ordered SnS$_{0.5}$Se$_{1.5}$ (No. 187), constrained to the W$_{2}$SSe$_{3}$ lattice / HSEsol / calculated energy band gap: 0.00 eV
As2 Ca1 Cd2 (No. 164) / LAK / calculated energy band gap: 0.99 eV
Ge1 Si2 (No. 156), +2% [0001] uniaxial strain, lateral dimensions fixed / LDA / calculated energy band gap: 0.44 eV
ordered Al$_{0.75}$Ga$_{0.25}$N (No. 221), (001) plane strained biaxially by +2.25% / HSE06@PBE / calculated energy band gap: 2.82 eV [measured: Al0.75Ga0.25N (alloy, wurtzite, P63mc): band gap = 5.25 eV (film, 300 K, deep-UV photoluminescence)]
vanadyl phosphate (No. 12) / PBE+U / calculated energy band gap: 2.02 eV
beta-tellurium trioxide, sheared by +1.12% between the [0001] and [11$\bar{2}$0] axes / PBEsol / calculated energy band gap: 1.34 eV [measured: unstrained TeO3 (VF3-type rhombohedral (phase I, beta-TeO3), R-3c): band gap = 3.25 eV (powder)]
N3 Sc2 Y1 (No. 63) / revPBE (remark: doubtful: the gap is so narrow that the bands may be crossed or inverted) / calculated energy band gap: 0.10 eV
Ge1 O6 Si2 (No. 5) / r²SCAN / calculated energy band gap: 5.41 eV